Compound & Space group & Method & Result & expt. \\
\hline
monoclinic WMgBaF$_7$ & P2$_1$/c, no. 14 & r²SCAN+U & maximum local spin magnetic moment μ$_{spin}$ within a sphere 1.47 Bohr magnetons; altermagnetic stabilisation energy, min E$_{other}$ − min E$_{AM}$ -0.5 meV per magnetic atom & - \\
monoclinic CrIn$_2$Na$_3$O$_6$ & C2/m, no. 12 & r²SCAN+U & maximum local spin magnetic moment μ$_{spin}$ within a sphere 2.51 Bohr magnetons & - \\
Ba2Gd(BO3)2Cl & P21/m & DFT-r2SCAN & maximum local spin magnetic moment μ$_{spin}$ within a sphere 6.86 Bohr magnetons & - \\
tetragonal In$_2$Ti$_2$Mg & P4/mbm, no. 127 & DFT-r2SCAN & maximum local spin magnetic moment μ$_{spin}$ within a sphere 1.14 Bohr magnetons; altermagnetic stabilisation energy, min E$_{other}$ − min E$_{AM}$ -38 meV per magnetic atom & - \\
cubic MnKF$_3$ & - & r²SCAN+U & maximum local spin magnetic moment μ$_{spin}$ within a sphere 4.23 Bohr magnetons & ordered moment 5 μB (perovskite, for Mn) \\
trigonal RuMgBiO$_6$ & P$\bar{3}$1c, no. 163 & DFT-r2SCAN & maximum local spin magnetic moment μ$_{spin}$ within a sphere 1.37 Bohr magnetons & - \\
orthorhombic FeSrO$_3$ & C222$_1$, no. 20 & r²SCAN+U & maximum local spin magnetic moment μ$_{spin}$ within a sphere 3.31 Bohr magnetons; avg. spin splitting (VBM − 1 eV to VBM) 0.016 eV; average spin splitting within 1 eV above the conduction band minimum 0.020 eV; altermagnetic stabilisation energy, min E$_{other}$ − min E$_{AM}$ 6.8 meV per magnetic atom & FeSrO3 (cubic perovskite, Pm-3m): ordered moment 2.7 μB (for Fe, 77 K, stoichiometric, helical order) \\
orthorhombic CoZnNa$_2$F$_7$ & Imma, no. 74 & r²SCAN+U & maximum local spin magnetic moment μ$_{spin}$ within a sphere 3.16 Bohr magnetons; altermagnetic stabilisation energy, min E$_{other}$ − min E$_{AM}$ -0.8 meV per magnetic atom & - \\
cubic PaSr$_6$O$_8$ & Fm$\bar{3}$m, no. 225 & DFT-r2SCAN & maximum local spin magnetic moment μ$_{spin}$ within a sphere 0.61 Bohr magnetons & - \\
hexagonal CrBaS$_3$ & P6$_3$/mmc, no. 194 & DFT-r2SCAN & maximum local spin magnetic moment μ$_{spin}$ within a sphere 2.22 Bohr magnetons & - \\
orthorhombic In$_4$MnLa & Pmma, no. 51 & DFT-r2SCAN & maximum local spin magnetic moment μ$_{spin}$ within a sphere 3.59 Bohr magnetons & - \\
CeMgGa & P-62m & DFT-r2SCAN & maximum local spin magnetic moment μ$_{spin}$ within a sphere 1.04 Bohr magnetons & - \\
cubic Mn$_4$MoZr & F$\bar{4}$3m, no. 216 & DFT-r2SCAN & maximum local spin magnetic moment μ$_{spin}$ within a sphere 3.20 Bohr magnetons; altermagnetic stabilisation energy, min E$_{other}$ − min E$_{AM}$ -54 meV per magnetic atom & - \\
9R-BaMnO3 & R-3m & r²SCAN+U & maximum local spin magnetic moment μ$_{spin}$ within a sphere 2.57 Bohr magnetons & BaMnO3 (P63/mmc): ordered moment 1.31 μB (for Mn, 1.7 K, neutron powder diffraction) \\
monoclinic In$_5$Ti$_2$Zr$_5$ & C2/m, no. 12 & DFT-r2SCAN & maximum local spin magnetic moment μ$_{spin}$ within a sphere 0.94 Bohr magnetons & - \\
CaCrIrO6 & P-31c & DFT-r2SCAN & maximum local spin magnetic moment μ$_{spin}$ within a sphere 1.58 Bohr magnetons & - \\
monoclinic MnAgCl$_5$ & Cc, no. 9 & r²SCAN+U+rVV10 & maximum local spin magnetic moment μ$_{spin}$ within a sphere 3.72 Bohr magnetons; avg. spin splitting (VBM − 1 eV to VBM) 0.021 eV; average spin splitting within 1 eV above the conduction band minimum 0.029 eV; altermagnetic stabilisation energy, min E$_{other}$ − min E$_{AM}$ 2.4 meV per magnetic atom & - \\
Na3Ca2UTe6 & C2/m & r²SCAN+rVV10 & maximum local spin magnetic moment μ$_{spin}$ within a sphere 1.70 Bohr magnetons & - \\
trigonal Ti$_2$ScAg$_2$S$_6$ & P$\bar{3}$1m, no. 162 & DFT-r2SCAN & maximum local spin magnetic moment μ$_{spin}$ within a sphere 0.32 Bohr magnetons & - \\
tetragonal UBaRbS$_4$ & I4mm, no. 107 & r²SCAN+rVV10 & maximum local spin magnetic moment μ$_{spin}$ within a sphere 1.16 Bohr magnetons & - \\
MnPd8In2 & C2/m & DFT-r2SCAN & maximum local spin magnetic moment μ$_{spin}$ within a sphere 4.23 Bohr magnetons & - \\
monoclinic V$_2$TiO$_6$ & Cm, no. 8 & r²SCAN+U & maximum local spin magnetic moment μ$_{spin}$ within a sphere 0.78 Bohr magnetons & - \\
La2FeAgN & P4/mmm & DFT-r2SCAN & maximum local spin magnetic moment μ$_{spin}$ within a sphere 2.20 Bohr magnetons & - \\
monoclinic NiFeSb$_4$ & P2/m, no. 10 & DFT-r2SCAN & maximum local spin magnetic moment μ$_{spin}$ within a sphere 1.44 Bohr magnetons & - \\